Computed values

Compound, Space group, Case, Functional, Remark, Result, experiment
enargite Cu3AsS4, -, "I replacing S (site 2 of 3), 1 out of 16", r²SCAN+rVV10, -, theoretical largest eigenvalue gap in the neighborhood of the Fermi level 1.013 eV; theoretical energy gap between occupied and unoccupied states 0.000 eV, undoped Cu3AsS4 (Pmn21): band gap 1.24 eV
Mg3Ga2SnO8, Cm, "Al substituting for Mg (site 1 of 3), 1 in 6", HSE06, -, theoretical largest eigenvalue gap in the neighborhood of the Fermi level 3.574 eV; theoretical energy gap between occupied and unoccupied states 0.000 eV, -
CaKBr3, "R-3, rhombohedral", -, DD-PBE0, -, theoretical largest eigenvalue gap in the neighborhood of the Fermi level 7.468 eV; theoretical energy gap between occupied and unoccupied states 7.468 eV, -
Ga5InP4As2, "Cm, monoclinic", -, r²SCANh, -, theoretical largest eigenvalue gap in the neighborhood of the Fermi level 1.796 eV; theoretical energy gap between occupied and unoccupied states 1.796 eV, -
Sn2ZrS4Se2, "C2/m, monoclinic", -, r²SCAN+D3(BJ), -, theoretical largest eigenvalue gap in the neighborhood of the Fermi level 0.704 eV; theoretical energy gap between occupied and unoccupied states 0.704 eV, -
Ga7P6Sb, "R3m, rhombohedral", "neutral Ga monovacancy (site 4 of 7), periodic cell with 42 atoms", CAM-B3LYP, doubtful, theoretical largest eigenvalue gap in the neighborhood of the Fermi level 0.308 eV; net spin magnetisation per cell 1 μB, -
WCa2O5, "C2, monoclinic", -, HISS, -, theoretical largest eigenvalue gap in the neighborhood of the Fermi level 5.923 eV; theoretical energy gap between occupied and unoccupied states 5.923 eV, -
Cd2Zn6S5Se3, P3m1, "neutral Se-on-S antisite (site 2 of 5), 48-atom cell", DD-RSH-CAM, -, theoretical largest eigenvalue gap in the neighborhood of the Fermi level 2.344 eV; theoretical energy gap between occupied and unoccupied states 2.344 eV, -
Mo2ZnO7, "P21, monoclinic", -, TASK, -, theoretical largest eigenvalue gap in the neighborhood of the Fermi level 4.320 eV; theoretical energy gap between occupied and unoccupied states 4.320 eV, -
ordered In0.6Al0.4As, "I-4m2, tetragonal", "Si replacing In (site 2 of 2), 1 out of 9", HSE06, -, theoretical largest eigenvalue gap in the neighborhood of the Fermi level 1.076 eV; theoretical energy gap between occupied and unoccupied states 0.000 eV, -
Sn2SrCs2S4, "C2/m, monoclinic", -, LMBJ, -, theoretical largest eigenvalue gap in the neighborhood of the Fermi level 1.481 eV; theoretical energy gap between occupied and unoccupied states 1.481 eV, -
Cd3Zn2Se4Te, Imm2, "neutral Cd vacancy (next to 2 Se and 2 Te), 30-atom cell", PBEsol, doubtful: it relaxed to a cell whose proportions differ from the given one's by over 8%, theoretical largest eigenvalue gap in the neighborhood of the Fermi level 0.708 eV; theoretical energy gap between occupied and unoccupied states 0.708 eV, -